When 24R-SiC (R3m) (-0.75% uniaxial strain along [0001]) is calculated with LDA, the atomic volume is 10.2 Å³ per atom. Measurements on unstrained SiC (24-layer polytype, R3m) find a volume of 10.37 Å³/atom (diffraction).
When monoclinic As3SbSe3Te3 (Pm) is calculated with r²SCAN+rVV10, the atomic volume is 27.4 Å³ per atom.
We ran PET-OMat-S (machine-learned potential) on rhombohedral indium gallium oxide InGa3O6 (R3) ((0001) biaxial strain, ε = -1.2%) and found that its atomic volume is 10.7 Å³ per atom.
When monoclinic strontium copper cobalt nitride Sr4CuCoN4 (C2/m) ((001) biaxial strain, ε = +0.5%) is calculated with PET-MAD-S 1.6 (machine-learned potential), the atomic volume is 18.5 Å³ per atom.
When tetragonal FeCu2GeS4 (I-42m) (+0.8% strain applied along the [001] axis) is calculated with SevenNet-0 (machine-learned potential) (remark: not the ground state), the atomic volume is 18.8 Å³ per atom. As measured, unstrained FeCu2GeS4 (I-42m) has a volume of 18.63 Å³/atom (diffraction).
When orthorhombic Ir-Co-Al compound IrCoAl4 (Cmmm) (+0.75% strain applied along the [100] axis) is calculated with PBEsol, the atomic volume is 15.8 Å³ per atom.
When cubic Hf-Ag compound Hf3Ag (Pm-3m) is calculated with PBEsol, the atomic volume is 19.9 Å³ per atom.
We ran MACE-MPA-0 (machine-learned potential) on monoclinic cadmium hafnium tin oxide Cd4HfSnO8 (P2/m) ((010) biaxial strain, ε = -0.5%) and found that its atomic volume is 13.2 Å³ per atom.
When Pb2TiZrO6 (Fm-3m) is calculated with r2SCAN, the atomic volume is 13.2 Å³ per atom.
We ran LDA on trigonal tantalum tungsten molybdenum phosphide TaWMoP3 (P3m1) (+3% strain applied along the [0001] axis) and found that its atomic volume is 14.5 Å³ per atom.
We ran PET-MAD-S 1.6+D3(BJ) (machine-learned potential) on In2PAs (I-42d) (+0.8% biaxial strain in the (100) plane) and found that its atomic volume is 26.8 Å³ per atom.
When trigonal lithium copper nitride Li2CuN (P3m1) (+4.5% strain applied along the [11-20] axis) is calculated with PET-MAD-S 1.6 (machine-learned potential), the atomic volume is 11.0 Å³ per atom.
We ran MACE-MPA-0 (machine-learned potential) on hexagonal close-packed magnesium (+0.75% strain applied along the [11-20] axis) and found that its atomic volume is 22.8 Å³ per atom. As measured, unstrained Mg (P63/mmc) has a volume of 23.79 Å³/atom (diffraction).
When tetragonal lanthanum oxyfluoride (P4/nmm) is calculated with SevenNet-0 (machine-learned potential), the atomic volume is 16.4 Å³ per atom. In experiments on it, the volume is 16.32 Å³/atom (diffraction).
We ran PBE+U on cubic Gd-Co-Al compound Gd3Co6Al2 (Im-3m) and found that its atomic volume is 16.3 Å³ per atom.
We ran PBE+D3(BJ) on monoclinic rhenium tungsten sulfide ReWS4 (Pm) (+3% strain applied along the [100] axis) and found that its atomic volume is 17.4 Å³ per atom.